Computed values

MgB2S4(100) surface (I4/m) (t_film = 13.5 Å) was studied in HSE06, where its mean nearest-neighbour distance equals 2.000 Å, its film thickness measured between the outermost atomic centers equals 13.00 Å and its shortest interatomic distance equals 1.876 Å.
Pd16AgAu (C2/m) was studied in EAM (force field), where its V/N equals 14.9 Å3/atom.
Substitutional arsenic on the silicon site (site 6 of 8) in Mo2Co2Ni3Si8 (R3m) (substituted fraction x = 1/24) was studied in r²SCAN, where its lattice constant a equals 3.765 Å, its c-axis length equals 49.23 Å, its doped-site bond distance d_avg, averaged over the 10 nearest neighbours equals 2.687 Å and its atomic volume change ΔΩ/Ω0 equals 0.519 %.
A neutral hafnium vacancy defect (site 2 of 3) in ordered Hf2.5Ti0.5CN2 (P-3m1) (36-atom host supercell) was studied in r2SCAN+SOC, where its electronic DOS in a window of about ±0.4 eV centered on the Fermi energy equals 0.187 states/eV per atom.
Within r²SCAN, Nb2Mo2C3 (C2/m) (remark: doubtful: the cell may not be fully relaxed) is found to have a lattice constant a of 10.36 Å and a c-axis length of 5.370 Å.
Co4CuPt3Ni6 (P1) was studied in r²SCAN, where its V/N equals 11.9 Å3/atom.
Within PBEsol, Si substituting for Ge in Ag2GeSSe2 (Cmc21) (1 in 6) is found to have an electronic DOS in a window of about ±0.4 eV centered on the Fermi energy of 0.098 states/eV per atom.
Substitutional cadmium on the titanium site (site 1 of 2) in La2Ti2SiO9 (C2/m) (substituted fraction x = 1/4) was studied in PBEsol, where its substitutional energy equals 10.06 eV.
Substitutional aluminum on the germanium site (10-fold site) in LaGe5 (Immm) (substituted fraction x = 1/20) was studied in r²SCAN, where its lattice constant a equals 3.960 Å, its b equals 6.364 Å, its c-axis length equals 10.05 Å, its doped-site bond distance d_avg, averaged over the 10 nearest neighbours equals 2.954 Å and its atomic volume change ΔΩ/Ω0 equals -0.344 %.
A neutral I-on-Hf antisite in Cs2HfBrI5 (I4mm) (36-atom cell, from the pure elements) was studied in r²SCAN, where its E_f equals 7.15 eV.
Neutral silicon on the ruthenium site in SrRuSi3 (I4mm) (25-atom supercell, referenced to the pure elements) was studied in HSE06 (remark: doubtful: it includes the strain energy of another functional's geometry), where its E_f equals 1.10 eV.
A neutral tellurium vacancy defect (site 3 of 4) in TaWSe2Te2 (P3m1) (36-atom host supercell) was studied in r2SCAN+rVV10, where its average outward breathing displacement of the defect's nearest neighbours equals -0.219 Å and its maximum host-atom displacement equals 0.258 Å.
Within MACE-MPA-0 (machine-learned potential), a neutral scandium vacancy defect (site 1 of 2) in Sc2GaAl3N6 (P3m1) (48-atom supercell, referenced to the pure elements) is found to have an E_f of 6.14 eV.
A neutral niobium vacancy defect in ZrNbSb (Pnma) (24-atom supercell, referenced to the pure elements) was studied in SevenNet-0 (machine-learned potential), where its E_f equals 0.62 eV.
Within PET-OMat-S (machine-learned potential), Ca3PdIn3Ge2 (P-62m) is found to have a bulk modulus of 53 GPa.
Substitutional bismuth on the niobium site (6-fold site) in hexagonal perovskite Ba5Nb4O15 (substituted fraction x = 1/4) was studied in r²SCAN, where its substitutional energy equals 7.64 eV.
Within PBEsol, Sc2FePt(110) surface (P4/mmm) (t_film = 6.7 Å) is found to have a calculated bandgap of 0.00 eV.
Within r²SCAN, Bi3CuGeSe7 (P6_3) (remark: doubtful) is found to have an average electron effective mass of 0.42 mₑ.
A neutral tin interstitial in Hf2SnSe5Te (Cm) (27-atom host supercell) was studied in HSE06+D3(BJ), where its calculated ε(lowest unoccupied) − ε(highest occupied) equals 0.000 eV.
Ag4Al5(100) surface (P-1) (t_film = 12.1 Å) was studied in r²SCAN, where its calculated bandgap equals 0.00 eV.
Y2CuTe(010) surface (Cmcm) (t_film = 11.2 Å) was studied in r2SCAN+SOC, where its vacuum work function equals 3.73 eV.
fluorite-type PtGa2 (Fm-3m) was studied in LAK (remark: doubtful), where its electronic DOS in a window of about ±0.4 eV centered on the Fermi energy equals 0.307 states/eV per atom.
Hf3MnN(110) surface (Cmcm) (t_film = 6.2 Å) was studied in HISS, where its magnetic moment equals 0.60 μ_B/atom.
As substituting for Si (site 4 of 4) in Co5Ni3Si4 (Pm) (1 in 8) was studied in HSE06, where its substitutional energy equals 0.92 eV.
Within r²SCAN, a neutral tellurium vacancy defect in a sheet of zirconium monotelluride (ZrTe) (36-atom host supercell) is found to have a vacuum work function of 3.71 eV.
Within r²SCAN, IrNiSn4(101) surface (P4/mmm) (t_film = 7.2 Å) is found to have a mean nearest-neighbour distance of 2.680 Å, a film thickness measured between the outermost atomic centers of 5.442 Å and a shortest interatomic distance of 2.640 Å.
Within PBEsol, substitutional palladium on the copper site (next to 6 Hf and 3 Zn) in HfCuZn (P31m) (substituted fraction x = 1/9) is found to have an electronic DOS in a window of about ±0.4 eV centered on the Fermi energy of 0.608 states/eV per atom.
Neutral oxygen in an interstitial position in BaMg2Sb2 (C2/c) (40-atom supercell, referenced to the pure elements) was studied in HSE06 (remark: doubtful: it includes the strain energy of another functional's geometry), where its E_f equals -2.51 eV.
A neutral indium vacancy defect (11-fold site) in Co2In3 (P-3m1) (supercell size: 30 atoms, chemical potential limit: In-rich) was studied in HSE06 (remark: doubtful: it includes the strain energy of another functional's geometry), where its E_f equals -1.17 eV.
Within PBEsol, MgTaGe (P4/nmm) is found to have a calculated bandgap of 0.00 eV.
Within HSE06, substitutional sodium on the yttrium site in M-yttrium tantalate (substituted fraction x = 1/4) is found to have a calculated largest energy gap near the Fermi level of 3.240 eV, a calculated ε(lowest unoccupied) − ε(highest occupied) of 0.252 eV, a total spin moment per cell of 2 Bohr magnetons and a largest on-site spin moment of 0.488 Bohr magnetons. As measured, undoped YTaO4 (C2/c) has an optical gap of 5.0 eV (single crystal, absorption edge from Tauc plots of polarized transmittance).
Sr2Ca2SO3 (Imm2) was studied in vdW-DF-C09, where its average electron effective mass equals 0.47 mₑ.